Calculated properties

Crystal	Space group	experimental value	Functional	Remark	Formation energy [eV/atom]
CrLi₂Se₂	P4̄m2, #115	-	r²SCAN+rVV10	doubtful: it includes the strain energy of another functional's geometry	-1.0
tetragonal K2SnCl6	P4/mnc	K2SnCl6 (Fm-3m): formation enthalpy = -1482 kJ/mol (powder, 298 K, experimental value quoted from the HSC Chemistry 8 database)	DFT-PBEsol	-	-1.5
stannite ZnAg₂SiS₄	-	-	PW91	doubtful: it includes the strain energy of another functional's geometry	-0.5
Ni₂CoPt₃Fe₂	Pmm2, #25	-	DFT-PBEsol	-	-0.2
RuPbO₃Se	Amm2, #38	-	DFT-PBE	doubtful: it includes the strain energy of another functional's geometry	-0.6
AlGa₃Sb₄	R3m, #160	-	SCAN	doubtful: it includes the strain energy of another functional's geometry	-0.2
MoW₂	Fmmm, #69	-	PET-OMat-S (machine-learned potential)	-	0.0
Mo₃WSTe₇	Pm, #6	-	rev-vdW-DF2	-	-0.2
Cu2CdHfO4	I4mm	-	DFT-PBEsol	-	-1.3
Ga2AlN3	Cm	-	SCAN	doubtful: it includes the strain energy of another functional's geometry	-0.9
Sn₃C₂Ge	Cmc2₁, #36	-	PET-MAD-S 1.6 (machine-learned potential)	-	0.7
WReS₃Te	P3m1, #156	-	r²SCAN+rVV10	doubtful: it includes the strain energy of another functional's geometry	-0.4
Zr₂HfO₆	Immm, #71	-	DFT-PBEsol	-	-3.6
Sr2ZrRuO6	P4/mmm	-	AM05	not the ground state; doubtful: it includes the strain energy of another functional's geometry	-2.6
WHfTe₈	P422, #89	-	RPBE	-	-0.2
Pd₂BaPAs	P4mm, #99	-	SCAN	-	-0.9